| Crystal | Symmetry | Case | Theory | Remark | Result | measured |
|---|---|---|---|---|---|---|
| ordered Bi2S1.5Te1.5 | #160 | (0001)-plane biaxial strain: -0.5% | PBE+D3(BJ) | - | harmonic mean of the directional hole effective masses 0.402 m0; elastic strain energy 0.385 meV atom⁻¹; average in-plane normal stress (+ tensile, − compressive) -0.411 GPa | - |
| 1T-SnSe2 | #164 | shear strain of +3.6% between the [1-100] and [0001] directions | DFT (LDA) | doubtful | harmonic mean of the directional hole effective masses 0.980 m0 | - |
| ordered GaP0.25As0.75 | #8 | - | PBE+D3(BJ) | - | harmonic mean of the directional hole effective masses 0.108 m0 | - |
| LiBiV4O12 | P-1 | - | LAK | - | harmonic mean of the directional hole effective masses 1.152 m0 | - |
| SnSSe | - | two-dimensional crystal | GLLB-SC | - | harmonic mean of the directional hole effective masses 0.422 m0 | - |
| alpha-cristobalite SiO2 | - | - | DFT-PBEsol | - | harmonic mean of the directional hole effective masses 2.041 m0; VRH shear modulus G 36.07 GPa; Hill-averaged Young's modulus 70.04 GPa; single-crystal elastic constant C11 65.40 GPa; single-crystal elastic constant C12 9.55 GPa; single-crystal elastic constant C13 1.85 GPa | shear modulus = 39.1 GPa (Hill average of Brillouin-scattering elastic constants), Young's modulus = 65.2 GPa (Hill average of Brillouin-scattering elastic constants), C11 = 59.4 GPa (single crystal, Brillouin scattering), C12 = 3.8 GPa (single crystal, Brillouin scattering), C13 = -4.4 GPa (single crystal, Brillouin scattering) |
| Sb2S3 | #12 | - | PBE+D3(BJ) | - | harmonic mean of the directional hole effective masses 0.409 m0 | - |
| layered α-LiAlO2 | - | (0001)-plane biaxial strain: +0.75% | DFT-PBE | - | harmonic mean of the directional hole effective masses 1.781 m0 | - |
| ordered GeSe0.4Te0.6 | #166 | - | DFT (r2SCAN) | doubtful: the gap is so narrow that the bands may be inverted | harmonic mean of the directional hole effective masses 0.019 m0 | - |
| TaNbO5 | #107 | - | WC | doubtful | harmonic mean of the directional hole effective masses 1.451 m0 | - |
| Ge2SnZrO6 | #225 | - | DFT (r2SCAN) | doubtful | harmonic mean of the directional hole effective masses 1.544 m0 | - |
| ZrSi3C4 | #156 | - | GFN1-xTB (tight binding) | doubtful | harmonic mean of the directional hole effective masses 1.281 m0 | - |
| GeHfO3 | #87 | - | DFT-PBEsol | doubtful | harmonic mean of the directional hole effective masses 1.512 m0 | - |
| Al2GaAs3 | #119 | biaxially strained by +3% in the (110) plane, cell otherwise fixed | SCAN | - | harmonic mean of the directional hole effective masses 0.172 m0; elastic strain energy 21.19 meV atom⁻¹; average in-plane normal stress (+ tensile, − compressive) 4.582 GPa | - |
| Rb2SBr3I3 | #160 | - | GLLB-SC | - | harmonic mean of the directional hole effective masses 0.923 m0 | - |
| vacancy-ordered double perovskite Cs2PtCl6 | - | uniaxially strained by +1% along [111], zero transverse strain | WC | - | harmonic mean of the directional hole effective masses 3.382 m0 | - |
| Pb2HfSnO6 | #107 | - | DFT-PBEsol | - | harmonic mean of the directional hole effective masses 0.661 m0 | - |
| Cs2PbSnI6 | #123 | - | DFT-PBE | - | harmonic mean of the directional hole effective masses 0.097 m0 | - |
| ordered GeS0.5Se0.5 | #11 | - | TASK | - | harmonic mean of the directional hole effective masses 0.589 m0 | - |
| ordered ZrSi0.5Ge0.5O4 | #47 | (010)-plane biaxial strain: -1% | DFT-PBEsol | - | harmonic mean of the directional hole effective masses 2.342 m0; elastic strain energy 4.139 meV atom⁻¹; average in-plane normal stress (+ tensile, − compressive) -6.079 GPa | - |
| ordered Ba0.5Sr0.5ZrO3 | #38 | shear strain of +4.5% between the [010] and [001] directions | DFT-PBE | doubtful | harmonic mean of the directional hole effective masses 1.807 m0 | - |
| 2H-SiC | P63mc | - | AM05 | - | harmonic mean of the directional hole effective masses 0.745 m0 | SiC (phase not stated): hole mass = 1 m_e (mean value) |
| ordered Ga0.4Al0.6P0.6As0.4 | #8 | (100)-plane biaxial strain: -4.5% | DFT (LDA) | doubtful | harmonic mean of the directional hole effective masses 0.247 m0 | - |
| ordered In0.5Ga0.5AlO3 | #146 | - | DFT-PBE | doubtful | harmonic mean of the directional hole effective masses 1.753 m0 | - |
| Li2GeS3 | #36 | - | DFT-PBEsol | - | harmonic mean of the directional hole effective masses 0.650 m0 | - |
| ScCu3Se3 | #148 | (0001)-plane biaxial strain: +1.5% | DFT-PBEsol | - | harmonic mean of the directional hole effective masses 0.265 m0; elastic strain energy 3.312 meV atom⁻¹; average in-plane normal stress (+ tensile, − compressive) 2.016 GPa | - |
| WO3 | #113 | - | DFT-PBE | doubtful | harmonic mean of the directional hole effective masses 1.768 m0 | - |
| Rb4Ca3CdCl12 | #229 | - | DFT-PBEsol | doubtful | harmonic mean of the directional hole effective masses 1.525 m0 | - |
| BVO4 | I-4 | -0.8% uniaxial strain along [110] | DFT-PBEsol | - | harmonic mean of the directional hole effective masses 2.190 m0; elastic strain energy 0.384 meV atom⁻¹; tension-positive uniaxial stress -0.379 GPa | - |
| WS2 | P63/mmc | - | PBE+D3(BJ) | - | harmonic mean of the directional hole effective masses 0.633 m0 | WS2 (single layer, P63/mmc): hole mass = 0.4 m_e (monolayer, film, 110 K, ARPES) |
| BaInO2I | #63 | - | DFT-PBEsol | doubtful | harmonic mean of the directional hole effective masses 1.242 m0 | - |
| Pb2InSbO6 | #123 | - | DFT (LDA) | - | harmonic mean of the directional hole effective masses 0.646 m0 | - |